First-principles data

V2TiSiC4 (P3m1), +2.25% uniaxial strain along [0001], other dimensions held / HSE / density of states N(E) averaged over approximately E_F ± 0.2 eV 0.296 states/eV per atom / strain-induced change in total energy 6.156 meV/atom / uniaxial normal stress (compression negative) 7.610 GPa
NaRbK2OI2 (I4mm) / LDA (remark: doubtful: it includes the strain energy of another functional's geometry) / E_f -1.51 eV/atom
CdSnF6 (P312) / r²SCAN / ρ_calc 4.899 g cm⁻³ / average distance from each atom to its closest neighbor 2.007 Å / unit cell dimension a 5.179 Å / unit cell dimension c 5.037 Å / mean distance d_avg of the 6 nearest atoms from the Cd site 2.229 Å
In3PtLa (I4mm, #107), biaxially strained by +2% in the (001) plane, cell otherwise fixed / HSE / density of states N(E) averaged over approximately E_F ± 0.2 eV 0.398 states/eV per atom / strain-induced change in total energy 9.022 meV/atom / mean in-plane normal stress in the tension-positive convention 2.743 GPa
Zn3MgSeTe3 (R3m, #160) / DSH / theoretical band gap 2.79 eV
Sc2In2S (R-3m), -0.5% uniaxial strain along [11-20] / HSE / density of states N(E) averaged over approximately E_F ± 0.2 eV 0.489 states/eV per atom / strain-induced change in total energy 0.165 meV/atom / uniaxial normal stress (compression negative) -0.426 GPa
Al4GaN2As3 (R3m, #160) / r²SCAN / average volume per atom 17.5 Å3/atom
ZnZr3C (Pm-3m, #221) / GGA-PBEsol / E_f -0.46 eV/atom
vanadium diantimonide (I4/mcm, #140), biaxially strained by -3% in the (110) plane / LDA / theoretical band gap 0.00 eV
SnSiO4 (P2221) / GGA-PBEsol / mean clamped-ion dielectric constant 2.678 / n_avg (long-wavelength limit, mean over directions) 1.636
PtMo4 (R-3m, #166) / GGA-PBEsol / resistivity ρ at 300 K 29.8 μΩ cm
Ga2La (P6/mmm, #191) / GGA-PBEsol / (ρλ)_ab 15.52 10⁻¹⁶ Ω m² / bulk resistivity × MFP, c direction 20.44 10⁻¹⁶ Ω m²
In3AsS3 (Cm, #8) / r²SCAN+SOC / theoretical band gap 0.70 eV
Ba4Si2SeS7 (P1) / PBEsol+D3(BJ) / theoretical band gap 2.91 eV
CdMgSeS (P1, #1) / r²SCAN / E_f -1.12 eV/atom
ZrGeO4 (I41/a), -1.6% biaxial strain in the (100) plane / PET-OMAD-S (machine-learned potential) / average volume per atom 10.2 Å3/atom [measured: unstrained ZrGeO4 (I41/a): volume 10.41 Å³/atom (diffraction)]
Ga3AlP2AsSb (Pmm2, #25) / r²SCAN / highest Γ-point phonon frequency of the simulation cell 403.4 cm^-1 / mixing enthalpy with respect to Pmm2 Ga4P2AsSb and Pmm2 Al4P2AsSb -7.124 meV/atom
Ti4HfS4Se6 (P3m1, #156), ε_[1-100] = -1.2%, uniaxial / HSE06+D3(BJ) / theoretical band gap 0.00 eV
K2MgBrClI2 (Immm) / GGA-PBEsol / total (electronic + ionic) dielectric constant 9.2
CoGa5Ta2 (C222, #21) / GGA-PBEsol (remark: doubtful: it relaxed to a cell whose proportions differ from the given one's by over 8%) / E_f -0.16 eV/atom
Bi2ScNaO6 (R3, #146), biaxially strained by -1.5% in the (0001) plane / r²SCAN+D3(BJ) (remark: without LO-TO splitting) / highest optical phonon frequency at Γ 586 cm^-1
PtZrGe (F-43m, #216) / GGA-PBEsol / E_f -1.03 eV/atom
B3As2N (Cmc21) / HSE / theoretical band gap 2.48 eV
Zn2CdMgSe4 (Amm2, #38) / r²SCAN+D3(BJ) / electron effective mass m* 0.14 mₑ